First-principles data

PET-MAD-S 1.6 (machine-learned potential) run on Ti (Cmcm) finished: V/N = 17.4 Å3/atom [experimental value: Ti (P63/mmc): volume = 17.64 Å³/atom (diffraction)]
PET-OMat-S (machine-learned potential) run on PtPdGe (P-62m) finished: V/N = 15.8 Å3/atom
PBEsol run on LaYCl6 (P-6) finished: V/N = 24.4 Å3/atom
PBEsol run on SrLa (P-6m2) finished: V/N = 41.3 Å3/atom